| Formula | Symmetry | Theory | Volume [Å³ per atom] | experiment |
|---|---|---|---|---|
| farringtonite Mg3(PO4)2 | P21/c | r2SCAN+D3 | 12.0 | volume 12.24 Å³/atom (296 K, diffraction) |
| pyrochlore Sn2Ta2O7 | - | DFT (PBE) | 14.0 | volume 13.04 Å³/atom (diffraction) |
| Ag2VI3O11 | Pbca | B3LYP | 16.0 | - |
| Os2Si3 | Pbcn | SCAN | 13.8 | volume 13.74 Å³/atom (diffraction) |
| Ir2S3 | Pbcn | vdW-DF-cx | 15.6 | - |
| Ca5(PO4)3F | P63/m | SCAN | 12.3 | volume 12.51 Å³/atom (diffraction) |
| crednerite CuMnO2 | - | DFT (PBE) | 11.8 | volume 11.38 Å³/atom (diffraction) |
| α′-NaV2O5 | - | r2SCAN+D3 | 11.8 | volume 12.12 Å³/atom (diffraction) |